Simulation summary

We ran LDA on CoPtCu2 (#99) and found that its density of states within about 0.4 eV of the Fermi level is 0.859 states/eV per atom, its spin polarisation near the Fermi level is -47.91 % and its largest spin moment on one atom is 1.599 μB.
When the (001) surface of Na4SnSe4 (P-421c) (14.5 Å film) is calculated with HSE12, the calculated smallest direct gap is 2.856 eV.
We ran HSE on HfZr4NbN6 (#156) and found that its density of states within about 0.4 eV of the Fermi level is 0.287 states/eV per atom.
When the (0001) surface of Ag3Cu (P63/mmc) (9.1 Å film) is calculated with r²SCAN, the mean distance to the nearest neighbour is 2.754 Å, the distance between the film's outermost nuclei is 6.903 Å and the shortest distance between two atoms is 2.706 Å.
When BiBO3 (001) (#14) (7.9 Å film) is calculated with HSE, the calculated smallest direct gap is 4.915 eV.
When FeVO4 (P-1) is measured, the optical gap is 2.1 eV and the ordered moment is 4.51 μB (for Fe, the largest of three sites, along the ellipse's major axis, at 2 K, by neutron diffraction). We ran HISS on FeVO4 (#30) (remark: not the ground state) and found that its calculated widest gap near the Fermi level is 3.048 eV, its calculated gap between filled and empty levels is 3.048 eV and its largest spin moment on one atom is 4.227 μB.
When vanadium at the Ti position (site 1 of 2) in Ti2AlC (#160) (1 in 14) is calculated with r²SCAN, the substitution energy is 0.42 eV.
When Cd2HgS2Te (100) (#119) (6.5 Å film) is calculated with vdW-DF3-opt1, the ionization energy is 5.38 eV.
When La9CoNi2Bi3 (P-3m1) is calculated with r²SCAN, the volume is 31.3 Å³/atom.
When CoTeI (P21/m) is calculated with HSE (remark: doubtful), the mean electron mass is 0.48 m_e.
When Fe5AgPt3Ni (Pmm2) is calculated with PET-OMat-S (machine-learned potential) (remark: doubtful: the cell and its end members may not have kept one structure), the energy of mixing from Fe5Pt4Ni and Fe5Ag4Ni in the Pmmm structure is -13.07 meV/atom.
We ran r²SCAN on the point defect Co_Cr (8-fold site) in Cr5Ge3C (#193) (1 in 20) (remark: doubtful) and found that its density of states within about 0.4 eV of the Fermi level is 0.614 states/eV per atom, its spin polarisation near the Fermi level is 40.37 %, its net spin moment of the cell is 38.74 μB and its largest spin moment on one atom is 2.894 μB.
We ran r²SCAN+D3(BJ)-ATM on the (110) surface of Mg2Y3In (P4/mmm) (10.6 Å film) and found that its density of states within about 0.2 eV of the Fermi level is 1.140 states/eV per atom.
When CoTiRhSe4 (010) (#8) (8.7 Å film) is calculated with r²SCAN (remark: doubtful), the work function is 5.28 eV.
In the lab, TaRu (P4/mmm) shows a volume of 15.37 Å³/atom (diffraction). We ran GGA-PBEsol on TaRu (Cmmm) and found that its volume is 15.5 Å³/atom.
We ran r²SCAN on the point defect Cd_Ga (site 1 of 3) in Ca2Au3InGa4 (#115) (12.5% Cd) and found that its density of states within about 0.4 eV of the Fermi level is 0.397 states/eV per atom.